Q: What does HSE06 hybrid DFT give for a random mixed crystal of Zn0.978Ca0.022Se in F-43m, cubic?
A: The calculated VBM–CBM gap is 2.43 eV.

Task: estimate the HSE06 hybrid DFT result for a random alloy of Ba0.754Sr0.246O in Fm-3m.
Answer: calculated VBM–CBM gap 3.56 eV

Task: estimate the HSE06 hybrid DFT result for a random mixed crystal of CaV0.625Zr0.375O3 in Pnma, orthorhombic.
Answer: calculated VBM–CBM gap 2.47 eV

Task: estimate the HSE06 hybrid DFT result for a random mixed crystal of ZnSiAs1.781P0.219 in I-42d, tetragonal.
Answer: calculated VBM–CBM gap 1.76 eV

Q: What does HSE06 hybrid DFT give for a random alloy of Cu0.5Ag0.5AlS2 in I-42d?
A: The calculated VBM–CBM gap is 3.00 eV.

Q: What does HSE06 hybrid DFT give for a random mixed crystal of Zn0.5Mg1.5PN3 in Cmc2_1, orthorhombic?
A: The calculated VBM–CBM gap is 4.77 eV.

Q: What does r2SCAN+rVV10 give for I2Pu2Te in R-3m, rhombohedral?
A: The calculated VBM–CBM gap is 0.00 eV.

Task: estimate the HSE06 hybrid DFT result for a random alloy of Gd0.875Bi0.125VO4 in I41/amd.
Answer: calculated VBM–CBM gap 4.22 eV

Q: What does HSE06 hybrid DFT give for a random mixed crystal of Sn0.929Zr0.071O2 in P4_2/mnm, tetragonal?
A: The calculated VBM–CBM gap is 3.08 eV.

Q: What does HSE06 hybrid DFT give for a random alloy of La2SnZrO7 in Fd-3m?
A: The calculated VBM–CBM gap is 5.37 eV.

Task: estimate the r2SCAN+rVV10 result for ordered Cd0.5Zn0.5Se in P-4m2, tetragonal.
Answer: calculated VBM–CBM gap 1.30 eV
As measured, Cd0.5Zn0.5Se (alloy, F-43m) has a band gap of 2.1 eV (experimental value quoted from Adachi's 2009 compilation).

Q: What does HSE06 hybrid DFT give for a random mixed crystal of Sc0.5In1.5Ge2O7 in C2/m, monoclinic?
A: The calculated VBM–CBM gap is 4.28 eV.